Simulation summary

With BLYP, we obtain for Ti3Si3N8 (P-6, no. 174) a hole effective mass (harmonic mean over directions) of 1.809 m0. Calculations on CsNa3S2 (C2/m, no. 12) with DFT-PBEsol yield an avg. 1NN shell distance (Na site) of 3.001 Å. With DFT-PBEsol, we obtain for Cd4S3Se (Pm, no. 6) a CBM effective mass of 0.10 m0. Calculations on BaPbHf2O6 (Amm2) with DFT-PBE yield a calculated bandgap energy of 3.5 eV. With HSEsol, we obtain for Li3SbO4 (lithium orthoantimonate) (I4/mmm, no. 139) ((001) plane strained biaxially by +2.4%, remaining dimensions unchanged) a calculated bandgap energy of 3.3 eV. Calculations on NaAuCl2 (P3m1, no. 156) with PBEsol0 yield a calculated lowest direct band-gap energy E_dir of 2.225 eV. With DFT-PBE, we obtain for MnFe6Co (P4/mmm, no. 123) (ordered P4/mmm structure with 0% unlike-atom pairs) a calculated bandgap energy of 0.0 eV. With rigid-ion Morse (force field), we obtain for SnSiO4 (Pmmm) (at 5 GPa) a volume per atom of 10 A^3/atom. With DFT-PBE, we obtain for SrCaHfRuO6 (I-4) a DOS within ~0.2 eV of EF of 0.277 states/eV per atom, a spin polarization around the Fermi energy of -98.65 % and a max. atomic spin moment ms of 1.328 Bohr magnetons. With DFT-PBEsol, we obtain for InGa2AlO6 (R3, no. 146) (under uniaxial strain of +1.5% in the [0001] direction) a CBM effective mass of 0.25 m0. With DFT-r2SCAN, we obtain for TaNbCN (P4/mmm) a calculated bandgap energy of 0.0 eV. With PET-OMat-S (machine-learned potential), we obtain for Ti3W3Al2C4 (P-3m1, no. 164) a ΔHf of -0.5 eV atom⁻¹. Calculations on Mo (Im-3m) with DFT-PBEsol yield a volume per atom of 15 A^3/atom. When it is measured, the volume is 15.58 Å³/atom (diffraction). Calculations on MgZnO2 (Cmmm, no. 65) (initial structure: Cmmm, form 1) with DFT (LDA) yield a lattice parameter a of 7.657 Å, a b of 7.707 Å, a lattice constant c of 3.246 Å, a density of 4.219 g/cm³, an average nearest-neighbor distance of 1.927 Å and a shortest Zn–X distance (X any atom) of 1.932 Å. Calculations on Ca3Hf3Ge2C2 (P-4m2, no. 115) with PET-MAD-S 1.6 (machine-learned potential) yield a shear modulus (VRH average) of 61.48 GPa, a VRH-averaged elastic modulus E of 151.3 GPa, a C11 of 186.7 GPa, a C12 of 47.59 GPa, a C13 of 44.09 GPa and a C33 of 197.5 GPa. With WC, we obtain for Ba2BiNbO6 (P4/mmm, no. 123) (under an applied pressure of 6 GPa) a volume per atom of 15 A^3/atom. Calculations on GeBi2Sb2Te7 (P3m1, no. 156) (under biaxial strain of -2.4% in the (0001) plane) with rev-vdW-DF2 yield a relative change in the (0001) interplanar spacing of 2.637 %. With DFT-PBEsol, we obtain for PbCdSeTe (P3m1, no. 156) a lattice parameter a of 4.353 Å, a lattice constant c of 8.613 Å, a density of 6.183 g/cm³ and an average nearest-neighbor distance of 2.797 Å. Calculations on zinc-blende tin monocarbide with DFT-PBEsol yield a volume per atom of 16 A^3/atom. With DFT-r2SCAN, we obtain for fluorite hafnium(II) hydride a volume per atom of 9 A^3/atom. Experiment gives HfH2 (I4/mmm) a volume of 8.79 Å³/atom (diffraction). Calculations on InGaSeS (P3m1) (at 1 GPa) with PBE+D3(BJ) yield a lattice parameter a of 3.784 Å, a lattice constant c of 15.84 Å, a density of 4.997 g/cm³, an average nearest-neighbor distance of 2.499 Å, a min. In–1NN distance of 2.508 Å and a distance from indium to the furthest atom in its first coordination sphere of 2.610 Å. Calculations on Sc2InAlGaN5 (Cm) (+3% biaxial strain in the (001) plane, other dimensions held) with DFT-PBE yield a hole effective mass (harmonic mean over directions) of 0.688 m0 and a mean in-plane normal stress in the tension-positive convention of 11.91 GPa. With MACE-MPA-0 (machine-learned potential), we obtain for Mo2Ta2CN3 (P3m1) (remark: without LO-TO splitting) a top zone-centre optical mode of 543 cm⁻¹. With DFT-PBE, we obtain for Mg2HfGeO6 (R3) a calculated lowest direct band-gap energy E_dir of 4.361 eV.